Computed values

compound, symmetry, case, functional, remark, result, measured
NaIrTe2, P-3m1, -, HSE06, -, theoretical lowest direct band-gap energy E_dir 1.495 eV; harmonic average of the effective mass of holes over crystal directions 0.548 m0; G_H 29.56 GPa; VRH-averaged elastic modulus E 74.55 GPa; elastic stiffness coefficient c11 133.7 GPa; elastic stiffness coefficient c12 41.49 GPa, -
PbTa2O6, "P4/mmm, no. 123", uniaxially strained by +0.75% along [001], r²SCAN0, -, theoretical lowest direct band-gap energy E_dir 4.852 eV, -
h-BN, P63/mmc, -, HSE12s, -, theoretical lowest direct band-gap energy E_dir 6.179 eV, "BN (hexagonal (layered), P63/mmc): smallest direct gap 6.42 eV (film, 300 K, photocurrent excitation spectroscopy)"
Zn6S5Se, "R3m, no. 160", -, HSE06, -, theoretical lowest direct band-gap energy E_dir 2.766 eV, -
Ba3Sc2Cu2O5S2, I4/mmm, -, evGW@r²SCAN, -, theoretical lowest direct band-gap energy E_dir 3.186 eV, "band gap 3.24 eV (powder, diffuse reflectance)"
InGaPAs, "Pmm2, no. 25", -, TASK, -, theoretical lowest direct band-gap energy E_dir 1.333 eV, -
chalcopyrite CuAlSe2, I-42d, -1% biaxial strain in the (100) plane, ωB97X, -, theoretical lowest direct band-gap energy E_dir 6.824 eV, unstrained CuAlSe2 (I-42d): band gap 2.65 eV
SnGe4SSe4, "R3m, no. 160", uniaxially strained by -2% along [0001], r2SCAN, -, theoretical lowest direct band-gap energy E_dir 0.525 eV, -
ScInZnSe3, "Cmcm, no. 63", +1% equibiaxial strain in (010), r²SCAN+rVV10, -, theoretical lowest direct band-gap energy E_dir 1.402 eV, -
MgPb2S2Se, "Immm, no. 71", -, r2SCAN, -, theoretical lowest direct band-gap energy E_dir 1.676 eV, -
B5N2P2As, I-4m2, at 5 GPa, r²SCAN+rVV10, -, theoretical lowest direct band-gap energy E_dir 0.384 eV, -
CaAl2S4, R-3m, +3% shear strain between [1-100] and [0001], HSE06+D3, -, theoretical lowest direct band-gap energy E_dir 2.777 eV; elastic strain energy 0.661 meV/atom; shear stress τ 0.324 GPa, "unstrained CaAl2S4 (Fddd): band gap 4.63 eV (single crystal, 300 K, optical energy gap)"
GaNbO4, "I-4, no. 82", lattice fixed to that of GaVO4, HSE06, -, theoretical lowest direct band-gap energy E_dir 6.609 eV, -
SrAlGaB2O7, "R3, no. 146", +3% equibiaxial strain in (0001), r²SCAN0, -, "theoretical lowest direct band-gap energy E_dir 7.102 eV; elastic strain energy 15.22 meV/atom; average in-plane normal stress (+ tensile, − compressive) 5.770 GPa", -
CsRbK4Te2H2, I4/mmm, -3% uniaxial strain along [110], AK13, -, theoretical lowest direct band-gap energy E_dir 4.805 eV, -
Y4O4I3Br, "Cm, no. 8", -, DD-r²SCANH+SOC, -, theoretical lowest direct band-gap energy E_dir 5.365 eV, -
Sr4PBiO, "I4mm, no. 107", -, DD-r²SCANH, -, theoretical lowest direct band-gap energy E_dir 2.137 eV, -
NaLi3S2, P-4m2, -, WC, -, theoretical lowest direct band-gap energy E_dir 3.482 eV, -
In2Ga4PAs5, "Pmm2, no. 25", uniaxially strained by -1.2% along [001], HSE06, -, theoretical lowest direct band-gap energy E_dir 1.073 eV; elastic strain energy 0.844 meV/atom; σ_uniaxial (tensile > 0) -0.912 GPa, -
YSF, "Pnma, no. 62", -, AK13, -, theoretical lowest direct band-gap energy E_dir 4.183 eV, -
Y3ScO6, "R-3, no. 148", -, DSH, -, theoretical lowest direct band-gap energy E_dir 7.557 eV, -
3R-AgGaO2, -, -, GLLB-SC, -, theoretical lowest direct band-gap energy E_dir 2.836 eV, AgGaO2 (Pna21): band gap 2.19 eV (powder)
RbAgSe, "P6_3/mmc, no. 194", -, evGW@r²SCAN, -, theoretical lowest direct band-gap energy E_dir 1.031 eV, -
In3P2Sb, "Imm2, no. 44", -, AM05+SOC, doubtful: the gap is so narrow that the bands may be crossed or inverted, theoretical lowest direct band-gap energy E_dir 0.084 eV, -
Ca2VAsO7, "Cm, no. 8", "+1% strain along [100], no Poisson relaxation", HSE06, -, theoretical lowest direct band-gap energy E_dir 5.402 eV, -
KInC2O6, "R-3, no. 148", -0.8% equibiaxial strain in (0001), HISS, -, "theoretical lowest direct band-gap energy E_dir 7.353 eV; elastic strain energy 0.660 meV/atom; average in-plane normal stress (+ tensile, − compressive) -0.971 GPa", -
CdZn3SeTeS2, "Pmm2, no. 25", -, HSE06, -, theoretical lowest direct band-gap energy E_dir 1.744 eV; G_H 25.80 GPa; VRH-averaged elastic modulus E 67.66 GPa; VRH Poisson's ratio 0.311; polycrystalline longitudinal elastic wave velocity v_l 4.355 km/s; aggregate shear-wave velocity V_S 2.280 km/s, -
K2ScCl5, "P4/mmm, no. 123", -, HSE06, -, theoretical lowest direct band-gap energy E_dir 4.857 eV, -
Mg2STe, P3m1, -1% uniaxial strain along [0001], HSE06, -, theoretical lowest direct band-gap energy E_dir 2.446 eV; elastic strain energy 0.471 meV/atom; σ_uniaxial (tensile > 0) -0.536 GPa, -
K2Cu2SeTe, P-6m2, -, HSEsol, -, theoretical lowest direct band-gap energy E_dir 0.779 eV, -
B20 RuSi, -, -, rSCAN, -, theoretical lowest direct band-gap energy E_dir 0.398 eV, band gap 0.26 eV (electrical transport)
Sr2Mg3O5, Immm, +1.6% uniaxial strain along [001], AK13, -, theoretical lowest direct band-gap energy E_dir 3.667 eV, -